{"compound": "Rb₂PbSnBr₆", "space_group": "Fm3̄m, cubic", "method": "r2SCAN+rVV10", "volume [Å³/atom]": 39}
{"compound": "MgHfN₂", "space_group": "R3̄m, rhombohedral", "method": "r²SCAN", "volume [Å³/atom]": 11}
{"compound": "Ti₂MoZnC₂", "space_group": "P3̄m1, trigonal", "method": "r²SCAN", "volume [Å³/atom]": 12}
{"compound": "KBiP₂S₆", "space_group": "P2₁, monoclinic", "method": "r2SCAN+rVV10", "volume [Å³/atom]": 24, "observed": "volume 24.25 Å³/atom (293 K, diffraction)"}
{"compound": "rock salt TlBr", "space_group": "Fm3̄m, cubic", "method": "rev-vdW-DF2", "volume [Å³/atom]": 37, "observed": "TlBr (Pm-3m): volume 31.52 Å³/atom (diffraction)"}
{"compound": "AgAlS2", "space_group": "P3m1", "method": "r²SCAN", "volume [Å³/atom]": 18, "observed": "volume 18.14 Å³/atom (diffraction)"}
{"compound": "ScTaS₄", "space_group": "P2/c, monoclinic", "method": "r2SCAN+rVV10", "volume [Å³/atom]": 21}
{"compound": "LiLa₂Sn₄", "space_group": "Amm2, orthorhombic", "method": "r²SCAN", "volume [Å³/atom]": 27}
{"compound": "AuCu3-type ThSn₃", "method": "r²SCAN", "volume [Å³/atom]": 27, "observed": "volume 26.31 Å³/atom (diffraction)"}
{"compound": "2H-MoS₂", "space_group": "P6₃/mmc, hexagonal", "method": "r2SCAN+rVV10", "volume [Å³/atom]": 18, "observed": "volume 17.86 Å³/atom (diffraction)"}
{"compound": "HoMo₆Se₆S₂", "space_group": "R3̄, rhombohedral", "method": "r2SCAN+rVV10", "volume [Å³/atom]": 20}
{"compound": "tetragonal Na₃SbS₄", "method": "r²SCAN", "volume [Å³/atom]": 23, "observed": "volume 23.39 Å³/atom (diffraction)"}